Simulation summary

Formula; Symmetry; Theory; Result; measured
tetragonal CsCo2Se2; I4/mmm, No. 139; r²SCAN; "crystallographic density D_x 5.81 g cm⁻³; energy above the convex hull of competing phases 68 meV/atom; energy of cohesion 3.65 eV/atom"; -
rhombohedral Mg3Ni4O8; R-3m, No. 166; the learned potential PET-OMATPES; MLIP energy of the lowest competing structure found relative to the crystal (both relaxed with the same MLIP) 45 meV/atom; -
monoclinic NbSeBr; C2/m, No. 12; r²SCAN; "crystallographic density D_x 5.44 g cm⁻³; energy above the convex hull of competing phases 21 meV/atom; energy of cohesion 4.51 eV/atom"; -
Ti2VC2; Cm; r²SCAN; mean atomic volume 11.5 Å^3/atom; -
PbVO3; P4mm; GGA-PBE; mean atomic volume 14.5 Å^3/atom; volume 13.49 Å³/atom (293 K, diffraction)
monoclinic SrMnOF4; P21/m, No. 11; r²SCAN+U; mean atomic volume 12.2 Å^3/atom; -
orthorhombic CuHgSeI; P212121, No. 19; HSE06+D3; magnetic moment 0.00 μB/atom; -
orthorhombic FeHfO3; Pnma, No. 62; r²SCAN+U; mean atomic volume 10.5 Å^3/atom; -
tetragonal MgPd9TlPb; I4mm, No. 107; r²SCAN; magnetic moment 0.00 μB/atom; -
LiLa2FeO6; I4/m; GGA-PBE; "site magnetic moment (max.) 2.18 μB; J_s 0.00 T; energy of the lowest non-ferromagnetic order relative to the ferromagnetic state -18 meV per magnetic atom"; -
tetragonal GdCu4Al8; I4/mmm, No. 139; r²SCAN; "crystallographic density D_x 5.34 g cm⁻³; energy above the convex hull of competing phases -11 meV/atom; energy of cohesion 4.06 eV/atom; DOS at the Fermi level 0.25 per eV per atom"; -
Sn2Mo3O8; Cm; r²SCAN+rVV10; "modulus of elasticity in shear 30 GPa; elastic modulus 75 GPa"; -
monoclinic Na2Ga3H11; Pm, No. 6; r²SCAN; magnetic moment 0.00 μB/atom; -
rhombohedral KScO2; R-3m, No. 166; r²SCAN; "crystallographic density D_x 3.53 g cm⁻³; energy of cohesion 5.66 eV/atom"; density 3.46 g/cm³ (α-NaFeO2 type, powder)
cubic lithium phosphide (Li3P); Fm-3m, No. 225; LAK; magnetic moment 0.00 μB/atom; -
monoclinic LaVOTe2; C2/m, No. 12; r²SCAN; formation energy per atom -1.88 eV/atom; -